Calculated properties

Task: estimate the the learned potential PET-MAD, at its own relaxed structure and not DFT's result for LaO₂ [P1].
Answer: MLIP-relaxed volume 16.60 Å³ per atom, formation energy from a machine learning potential at its own optimized geometries -3.056 eV/atom and formation energy with respect to competing phases, with relaxations and energies from the same ML interatomic potential 108 meV/atom

Q: What does the learned potential PET-MAD, at its own relaxed structure and not DFT's give for SrGeN₂ [Cmcm]?
A: The MLIP-relaxed volume is 13.82 Å³ per atom, the formation energy from a machine learning potential at its own optimized geometries is -0.660 eV/atom and the formation energy with respect to competing phases, with relaxations and energies from the same ML interatomic potential is 83 meV/atom.

Task: estimate the the learned potential PET-MAD, at its own relaxed structure and not DFT's result for Hg₂Te [F-43m].
Answer: MLIP-relaxed volume 30.92 Å³ per atom, formation energy from a machine learning potential at its own optimized geometries 0.143 eV/atom and formation energy with respect to competing phases, with relaxations and energies from the same ML interatomic potential 286 meV/atom

Q: What does the learned potential PET-MAD, at its own relaxed structure and not DFT's give for Au3Be [Cmcm]?
A: The MLIP-relaxed volume is 15.41 Å³ per atom, the formation energy from a machine learning potential at its own optimized geometries is -0.053 eV/atom and the formation energy with respect to competing phases, with relaxations and energies from the same ML interatomic potential is 30 meV/atom.

Task: estimate the the learned potential PET-MAD, at its own relaxed structure and not DFT's result for Ti₂Mo [P-3m1].
Answer: MLIP-relaxed volume 16.50 Å³ per atom, formation energy from a machine learning potential at its own optimized geometries -0.128 eV/atom and formation energy with respect to competing phases, with relaxations and energies from the same ML interatomic potential 8 meV/atom

Q: What does the learned potential PET-MAD, at its own relaxed structure and not DFT's give for La₂ZnO₄ [Pnma]?
A: The MLIP-relaxed volume is 16.62 Å³ per atom, the formation energy from a machine learning potential at its own optimized geometries is -3.062 eV/atom and the formation energy with respect to competing phases, with relaxations and energies from the same ML interatomic potential is 47 meV/atom.

Q: What does the learned potential PET-OMATPES, at its own relaxed structure and not DFT's give for NiZn₂Al [P6₃/mmc]?
A: The MLIP-relaxed volume is 13.54 Å³ per atom, the formation energy from a machine learning potential at its own optimized geometries is -0.274 eV/atom and the formation energy with respect to competing phases, with relaxations and energies from the same ML interatomic potential is 82 meV/atom.

Q: What does the learned potential PET-MAD, at its own relaxed structure and not DFT's give for AuSi [Cmcm]?
A: The MLIP-relaxed volume is 19.45 Å³ per atom, the formation energy from a machine learning potential at its own optimized geometries is 0.095 eV/atom and the formation energy with respect to competing phases, with relaxations and energies from the same ML interatomic potential is 97 meV/atom.

Task: estimate the the learned potential PET-MAD, at its own relaxed structure and not DFT's result for Hf6Ge [Pbcm].
Answer: MLIP-relaxed volume 21.40 Å³ per atom, formation energy from a machine learning potential at its own optimized geometries -0.205 eV/atom and formation energy with respect to competing phases, with relaxations and energies from the same ML interatomic potential 102 meV/atom

Task: estimate the the learned potential PET-MAD, at its own relaxed structure and not DFT's result for Ga₂Mo₃N₆ [Cmcm].
Answer: MLIP-relaxed volume 10.85 Å³ per atom, formation energy from a machine learning potential at its own optimized geometries -0.480 eV/atom and formation energy with respect to competing phases, with relaxations and energies from the same ML interatomic potential 95 meV/atom

Q: What does the learned potential PET-MAD, at its own relaxed structure and not DFT's give for WB6 [R-3m]?
A: The MLIP-relaxed volume is 8.37 Å³ per atom, the formation energy from a machine learning potential at its own optimized geometries is -0.074 eV/atom and the formation energy with respect to competing phases, with relaxations and energies from the same ML interatomic potential is 114 meV/atom.

Task: estimate the the learned potential PET-MAD, at its own relaxed structure and not DFT's result for CuGa [R-3m].
Answer: MLIP-relaxed volume 14.70 Å³ per atom, formation energy from a machine learning potential at its own optimized geometries 0.003 eV/atom and formation energy with respect to competing phases, with relaxations and energies from the same ML interatomic potential 121 meV/atom

Task: estimate the the learned potential PET-MAD, at its own relaxed structure and not DFT's result for MgRu₃Sb₃ [P6₃/m].
Answer: MLIP-relaxed volume 20.02 Å³ per atom, formation energy from a machine learning potential at its own optimized geometries -0.046 eV/atom and formation energy with respect to competing phases, with relaxations and energies from the same ML interatomic potential 225 meV/atom

Q: What does the learned potential PET-MAD, at its own relaxed structure and not DFT's give for BaSrCu₂S₃ [P2₁/m]?
A: The MLIP-relaxed volume is 23.23 Å³ per atom, the formation energy from a machine learning potential at its own optimized geometries is -1.450 eV/atom and the formation energy with respect to competing phases, with relaxations and energies from the same ML interatomic potential is 73 meV/atom.

Task: estimate the the learned potential PET-MAD, at its own relaxed structure and not DFT's result for Pt3P4 [P21/c].
Answer: MLIP-relaxed volume 16.66 Å³ per atom, formation energy from a machine learning potential at its own optimized geometries -0.265 eV/atom and formation energy with respect to competing phases, with relaxations and energies from the same ML interatomic potential 438 meV/atom

Task: estimate the the learned potential PET-MAD, at its own relaxed structure and not DFT's result for Mg₂ZrO₄ [Pnma].
Answer: MLIP-relaxed volume 10.29 Å³ per atom, formation energy from a machine learning potential at its own optimized geometries -3.163 eV/atom and formation energy with respect to competing phases, with relaxations and energies from the same ML interatomic potential 153 meV/atom

Q: What does the learned potential PET-MAD, at its own relaxed structure and not DFT's give for GeWO₄ [C2/m]?
A: The MLIP-relaxed volume is 10.18 Å³ per atom, the formation energy from a machine learning potential at its own optimized geometries is -1.934 eV/atom and the formation energy with respect to competing phases, with relaxations and energies from the same ML interatomic potential is 82 meV/atom.

Task: estimate the the learned potential PET-MAD, at its own relaxed structure and not DFT's result for CaTi5Ag [P-3m1].
Answer: MLIP-relaxed volume 20.96 Å³ per atom, formation energy from a machine learning potential at its own optimized geometries -0.020 eV/atom and formation energy with respect to competing phases, with relaxations and energies from the same ML interatomic potential 68 meV/atom

Q: What does the learned potential PET-MAD, at its own relaxed structure and not DFT's give for La₃As₄ [C2/m]?
A: The MLIP-relaxed volume is 28.65 Å³ per atom, the formation energy from a machine learning potential at its own optimized geometries is -1.475 eV/atom and the formation energy with respect to competing phases, with relaxations and energies from the same ML interatomic potential is 92 meV/atom.

In experiments on SnF2 (P212121), the volume is 18.11 Å³/atom (diffraction). In experiments on SnF2 (monoclinic, C2/c), the formation enthalpy is -649 kJ/mol, or -2.24 eV/atom.
Q: What does the learned potential PET-MAD, at its own relaxed structure and not DFT's give for SnF₂ [C2/c]?
A: The MLIP-relaxed volume is 17.64 Å³ per atom, the formation energy from a machine learning potential at its own optimized geometries is -2.398 eV/atom and the formation energy with respect to competing phases, with relaxations and energies from the same ML interatomic potential is 6 meV/atom.

Q: What does the learned potential PET-MAD, at its own relaxed structure and not DFT's give for SrSc2SiO6 [P21/c]?
A: The MLIP-relaxed volume is 12.47 Å³ per atom, the formation energy from a machine learning potential at its own optimized geometries is -3.497 eV/atom and the formation energy with respect to competing phases, with relaxations and energies from the same ML interatomic potential is 84 meV/atom.

Task: estimate the the learned potential PET-MAD, at its own relaxed structure and not DFT's result for BaTi₅GaN₂ [P-1].
Answer: MLIP-relaxed volume 20.85 Å³ per atom, formation energy from a machine learning potential at its own optimized geometries -1.028 eV/atom and formation energy with respect to competing phases, with relaxations and energies from the same ML interatomic potential 111 meV/atom

Task: estimate the the learned potential PET-OMATPES, at its own relaxed structure and not DFT's result for CoNi2P2 [C2/m].
Answer: MLIP-relaxed volume 11.61 Å³ per atom, formation energy from a machine learning potential at its own optimized geometries -0.385 eV/atom and formation energy with respect to competing phases, with relaxations and energies from the same ML interatomic potential 126 meV/atom

Task: estimate the the learned potential PET-OMATPES, at its own relaxed structure and not DFT's result for In₂CrO₃ [P-3].
Answer: MLIP-relaxed volume 14.29 Å³ per atom, formation energy from a machine learning potential at its own optimized geometries -1.742 eV/atom and formation energy with respect to competing phases, with relaxations and energies from the same ML interatomic potential 54 meV/atom

Task: estimate the the learned potential PET-MAD, at its own relaxed structure and not DFT's result for Zn₃B₄Sb₅ [P1].
Answer: MLIP-relaxed volume 19.54 Å³ per atom, formation energy from a machine learning potential at its own optimized geometries 0.039 eV/atom and formation energy with respect to competing phases, with relaxations and energies from the same ML interatomic potential 102 meV/atom

Q: What does the learned potential PET-MAD, at its own relaxed structure and not DFT's give for Ti₃NbAs₅ [R3m]?
A: The MLIP-relaxed volume is 18.33 Å³ per atom, the formation energy from a machine learning potential at its own optimized geometries is -0.840 eV/atom and the formation energy with respect to competing phases, with relaxations and energies from the same ML interatomic potential is 79 meV/atom.

Q: What does the learned potential PET-OMATPES, at its own relaxed structure and not DFT's give for MnSb₂Se₅ [P2₁/m]?
A: The MLIP-relaxed volume is 27.34 Å³ per atom, the formation energy from a machine learning potential at its own optimized geometries is -0.423 eV/atom and the formation energy with respect to competing phases, with relaxations and energies from the same ML interatomic potential is 37 meV/atom.

Task: estimate the the learned potential PET-MAD, at its own relaxed structure and not DFT's result for Ca₃TiOS₄ [Pca2₁].
Answer: MLIP-relaxed volume 22.23 Å³ per atom, formation energy from a machine learning potential at its own optimized geometries -2.152 eV/atom and formation energy with respect to competing phases, with relaxations and energies from the same ML interatomic potential 295 meV/atom

Q: What does the learned potential PET-MAD, at its own relaxed structure and not DFT's give for W7N12 [P-62m]?
A: The MLIP-relaxed volume is 12.45 Å³ per atom, the formation energy from a machine learning potential at its own optimized geometries is -0.225 eV/atom and the formation energy with respect to competing phases, with relaxations and energies from the same ML interatomic potential is 227 meV/atom.

Task: estimate the the learned potential PET-MAD, at its own relaxed structure and not DFT's result for Ca₂RuIn [C2/m].
Answer: MLIP-relaxed volume 27.52 Å³ per atom, formation energy from a machine learning potential at its own optimized geometries -0.126 eV/atom and formation energy with respect to competing phases, with relaxations and energies from the same ML interatomic potential 232 meV/atom

Q: What does the learned potential PET-OMATPES, at its own relaxed structure and not DFT's give for NiZr₂N₃ [R-3m]?
A: The MLIP-relaxed volume is 13.19 Å³ per atom, the formation energy from a machine learning potential at its own optimized geometries is -1.289 eV/atom and the formation energy with respect to competing phases, with relaxations and energies from the same ML interatomic potential is 125 meV/atom.

Q: What does the learned potential PET-MAD, at its own relaxed structure and not DFT's give for Sn2PO4F [C2/c]?
A: The MLIP-relaxed volume is 15.98 Å³ per atom, the formation energy from a machine learning potential at its own optimized geometries is -2.026 eV/atom and the formation energy with respect to competing phases, with relaxations and energies from the same ML interatomic potential is 45 meV/atom.